Simulation summary

crystal	symmetry	case	experiment	method	result
Hg2Pt3O8	C2/m	temperature: 300	-	Boltzmann equation in PET-MAD, on a structure that the potential relaxed and DFT didn't	relative weight of the Wigner coherence term in κ_lat at 300 K (BTE with an ML interatomic potential) 2 %; 4ph share of the total scattering rate of heat-carrying phonons at 300 K (phonon BTE with an ML potential) 7 %; Λ_50 at 300 K (phonon BTE, MLIP) 31.7 nm
Li2UO4	C2/m	temperature: 300	-	Boltzmann equation in PET-OMat, on a structure that the potential relaxed and DFT didn't	relative weight of the Wigner coherence term in κ_lat at 300 K (BTE with an ML interatomic potential) 5 %; 4ph share of the total scattering rate of heat-carrying phonons at 300 K (phonon BTE with an ML potential) 6 %; Λ_50 at 300 K (phonon BTE, MLIP) 33.7 nm
LiCdGaF6	P-31c	temperature: 300	-	Boltzmann equation in PET-MAD, on a structure that the potential relaxed and DFT didn't	relative weight of the Wigner coherence term in κ_lat at 300 K (BTE with an ML interatomic potential) 27 %; 4ph share of the total scattering rate of heat-carrying phonons at 300 K (phonon BTE with an ML potential) 9 %; Λ_50 at 300 K (phonon BTE, MLIP) 4.7 nm
YSiTe3	P-31m	temperature: 300	-	Boltzmann equation in PET-MAD, on a structure that the potential relaxed and DFT didn't	relative weight of the Wigner coherence term in κ_lat at 300 K (BTE with an ML interatomic potential) 1 %; 4ph share of the total scattering rate of heat-carrying phonons at 300 K (phonon BTE with an ML potential) 7 %; Λ_50 at 300 K (phonon BTE, MLIP) 77.8 nm
PdSeS	P21/c	temperature: 300	-	Boltzmann equation in PET-MAD, on a structure that the potential relaxed and DFT didn't	relative weight of the Wigner coherence term in κ_lat at 300 K (BTE with an ML interatomic potential) 1 %; 4ph share of the total scattering rate of heat-carrying phonons at 300 K (phonon BTE with an ML potential) 7 %; Λ_50 at 300 K (phonon BTE, MLIP) 56.2 nm
Cs3InP2	Ibam	temperature: 300	-	Boltzmann equation in PET-MAD, on a structure that the potential relaxed and DFT didn't	relative weight of the Wigner coherence term in κ_lat at 300 K (BTE with an ML interatomic potential) 11 %; 4ph share of the total scattering rate of heat-carrying phonons at 300 K (phonon BTE with an ML potential) 13 %; Λ_50 at 300 K (phonon BTE, MLIP) 5.7 nm
SrHgSn2O6	Pmn21	temperature: 300	-	Boltzmann equation in PET-MAD, on a structure that the potential relaxed and DFT didn't	relative weight of the Wigner coherence term in κ_lat at 300 K (BTE with an ML interatomic potential) 28 %; 4ph share of the total scattering rate of heat-carrying phonons at 300 K (phonon BTE with an ML potential) 14 %; Λ_50 at 300 K (phonon BTE, MLIP) 4.0 nm
BaSiS3	Pnma	temperature: 300	-	Boltzmann equation in PET-MAD, on a structure that the potential relaxed and DFT didn't	relative weight of the Wigner coherence term in κ_lat at 300 K (BTE with an ML interatomic potential) 11 %; 4ph share of the total scattering rate of heat-carrying phonons at 300 K (phonon BTE with an ML potential) 12 %; Λ_50 at 300 K (phonon BTE, MLIP) 10.5 nm
Ca3Y2Sn3O12	Ia-3d	temperature: 300	-	Boltzmann equation in PET-MAD, on a structure that the potential relaxed and DFT didn't	relative weight of the Wigner coherence term in κ_lat at 300 K (BTE with an ML interatomic potential) 51 %; 4ph share of the total scattering rate of heat-carrying phonons at 300 K (phonon BTE with an ML potential) 6 %; Λ_50 at 300 K (phonon BTE, MLIP) 9.3 nm; lattice thermal conductivity along the a axis at 300 K from the Boltzmann transport equation with a machine learning interatomic potential 1.34 W m-1 K-1; bb component of the lattice thermal conductivity tensor at 300 K (BTE with MLIP force constants) 1.34 W m-1 K-1; κ_L along c at 300 K (MLIP-BTE) 1.34 W m-1 K-1
CsYBr2F2	P4/mmm	temperature: 300	-	Boltzmann equation in PET-MAD, on a structure that the potential relaxed and DFT didn't	relative weight of the Wigner coherence term in κ_lat at 300 K (BTE with an ML interatomic potential) 8 %; 4ph share of the total scattering rate of heat-carrying phonons at 300 K (phonon BTE with an ML potential) 18 %; Λ_50 at 300 K (phonon BTE, MLIP) 5.2 nm
Be3WN4	P-43m	temperature: 300	-	Boltzmann equation in PET-MAD, on a structure that the potential relaxed and DFT didn't	relative weight of the Wigner coherence term in κ_lat at 300 K (BTE with an ML interatomic potential) 1 %; 4ph share of the total scattering rate of heat-carrying phonons at 300 K (phonon BTE with an ML potential) 4 %; Λ_50 at 300 K (phonon BTE, MLIP) 152.9 nm
CsAgHg3O4	P-421m	temperature: 300	-	Boltzmann equation in PET-MAD, on a structure that the potential relaxed and DFT didn't	relative weight of the Wigner coherence term in κ_lat at 300 K (BTE with an ML interatomic potential) 39 %; 4ph share of the total scattering rate of heat-carrying phonons at 300 K (phonon BTE with an ML potential) 26 %; Λ_50 at 300 K (phonon BTE, MLIP) 2.3 nm
Ba3ZrSiSe7	P63	temperature: 300	-	Boltzmann equation in PET-MAD, on a structure that the potential relaxed and DFT didn't	relative weight of the Wigner coherence term in κ_lat at 300 K (BTE with an ML interatomic potential) 27 %; 4ph share of the total scattering rate of heat-carrying phonons at 300 K (phonon BTE with an ML potential) 9 %; Λ_50 at 300 K (phonon BTE, MLIP) 17.2 nm
In2Ge3O2	P-421m	temperature: 300	-	Boltzmann equation in PET-MAD, on a structure that the potential relaxed and DFT didn't	relative weight of the Wigner coherence term in κ_lat at 300 K (BTE with an ML interatomic potential) 1 %; 4ph share of the total scattering rate of heat-carrying phonons at 300 K (phonon BTE with an ML potential) 8 %; Λ_50 at 300 K (phonon BTE, MLIP) 169.1 nm
YVO4	I41/a	temperature: 300	YVO4 (I41/amd): thermal conductivity 8.9 W/(m K) (in the basal plane, 295 K, quasi-one-dimensional flash method), thermal conductivity 9.5 W/(m K) (single crystal, along c, undoped, approximate literature average)	Boltzmann equation in PET-MAD, on a structure that the potential relaxed and DFT didn't	relative weight of the Wigner coherence term in κ_lat at 300 K (BTE with an ML interatomic potential) 5 %; 4ph share of the total scattering rate of heat-carrying phonons at 300 K (phonon BTE with an ML potential) 3 %; Λ_50 at 300 K (phonon BTE, MLIP) 23.0 nm; lattice thermal conductivity along the a axis at 300 K from the Boltzmann transport equation with a machine learning interatomic potential 8.57 W m-1 K-1; bb component of the lattice thermal conductivity tensor at 300 K (BTE with MLIP force constants) 8.57 W m-1 K-1; κ_L along c at 300 K (MLIP-BTE) 6.10 W m-1 K-1
SrBi2O6	P-31m	temperature: 300	-	Boltzmann equation in PET-MAD, on a structure that the potential relaxed and DFT didn't	relative weight of the Wigner coherence term in κ_lat at 300 K (BTE with an ML interatomic potential) 3 %; 4ph share of the total scattering rate of heat-carrying phonons at 300 K (phonon BTE with an ML potential) 6 %; Λ_50 at 300 K (phonon BTE, MLIP) 36.9 nm
hexagonal ZnS	-	temperature: 300	-	Boltzmann equation in PET-MAD, on a structure that the potential relaxed and DFT didn't	relative weight of the Wigner coherence term in κ_lat at 300 K (BTE with an ML interatomic potential) 0.0 %; 4ph share of the total scattering rate of heat-carrying phonons at 300 K (phonon BTE with an ML potential) 22 %; Λ_50 at 300 K (phonon BTE, MLIP) 452.1 nm
chalcopyrite AgGaSe2	-	temperature: 300	-	Boltzmann equation in PET-MAD, on a structure that the potential relaxed and DFT didn't	relative weight of the Wigner coherence term in κ_lat at 300 K (BTE with an ML interatomic potential) 13 %; 4ph share of the total scattering rate of heat-carrying phonons at 300 K (phonon BTE with an ML potential) 26 %; Λ_50 at 300 K (phonon BTE, MLIP) 12.9 nm
Dy4Ge3S12	R3c	temperature: 300	-	Boltzmann equation in PET-OMat, on a structure that the potential relaxed and DFT didn't	relative weight of the Wigner coherence term in κ_lat at 300 K (BTE with an ML interatomic potential) 55 %; 4ph share of the total scattering rate of heat-carrying phonons at 300 K (phonon BTE with an ML potential) 14 %; Λ_50 at 300 K (phonon BTE, MLIP) 2.3 nm
AgTa(BO3)2	R-3	temperature: 300	-	Boltzmann equation in PET-MAD, on a structure that the potential relaxed and DFT didn't	relative weight of the Wigner coherence term in κ_lat at 300 K (BTE with an ML interatomic potential) 6 %; 4ph share of the total scattering rate of heat-carrying phonons at 300 K (phonon BTE with an ML potential) 16 %; Λ_50 at 300 K (phonon BTE, MLIP) 10.4 nm
Cs2PtP2	Cmcm	temperature: 300	-	Boltzmann equation in PET-MAD, on a structure that the potential relaxed and DFT didn't	relative weight of the Wigner coherence term in κ_lat at 300 K (BTE with an ML interatomic potential) 20 %; 4ph share of the total scattering rate of heat-carrying phonons at 300 K (phonon BTE with an ML potential) 16 %; Λ_50 at 300 K (phonon BTE, MLIP) 7.4 nm
Li2Sm2CuAs3	P63mc	temperature: 300	-	Boltzmann equation in PET-OMat, on a structure that the potential relaxed and DFT didn't	relative weight of the Wigner coherence term in κ_lat at 300 K (BTE with an ML interatomic potential) 3 %; 4ph share of the total scattering rate of heat-carrying phonons at 300 K (phonon BTE with an ML potential) 7 %; Λ_50 at 300 K (phonon BTE, MLIP) 30.4 nm
SrZrN2	R-3m	temperature: 300	-	Boltzmann equation in PET-MAD, on a structure that the potential relaxed and DFT didn't	relative weight of the Wigner coherence term in κ_lat at 300 K (BTE with an ML interatomic potential) 5 %; 4ph share of the total scattering rate of heat-carrying phonons at 300 K (phonon BTE with an ML potential) 16 %; Λ_50 at 300 K (phonon BTE, MLIP) 11.8 nm
Sr3LaCu8P15	C2/c	temperature: 300	-	Boltzmann equation in PET-MAD, on a structure that the potential relaxed and DFT didn't	relative weight of the Wigner coherence term in κ_lat at 300 K (BTE with an ML interatomic potential) 25 %; 4ph share of the total scattering rate of heat-carrying phonons at 300 K (phonon BTE with an ML potential) 20 %; Λ_50 at 300 K (phonon BTE, MLIP) 26.1 nm
NaScS2	R-3m	temperature: 300	-	Boltzmann equation in PET-MAD, on a structure that the potential relaxed and DFT didn't	relative weight of the Wigner coherence term in κ_lat at 300 K (BTE with an ML interatomic potential) 2 %; 4ph share of the total scattering rate of heat-carrying phonons at 300 K (phonon BTE with an ML potential) 14 %; Λ_50 at 300 K (phonon BTE, MLIP) 13.9 nm
RbGaSe2	C2/c	temperature: 300	-	Boltzmann equation in PET-MAD, on a structure that the potential relaxed and DFT didn't	relative weight of the Wigner coherence term in κ_lat at 300 K (BTE with an ML interatomic potential) 12 %; 4ph share of the total scattering rate of heat-carrying phonons at 300 K (phonon BTE with an ML potential) 17 %; Λ_50 at 300 K (phonon BTE, MLIP) 4.0 nm
K4CdAs2	R-3m	temperature: 300	-	Boltzmann equation in PET-MAD, on a structure that the potential relaxed and DFT didn't	relative weight of the Wigner coherence term in κ_lat at 300 K (BTE with an ML interatomic potential) 11 %; 4ph share of the total scattering rate of heat-carrying phonons at 300 K (phonon BTE with an ML potential) 11 %; Λ_50 at 300 K (phonon BTE, MLIP) 14.4 nm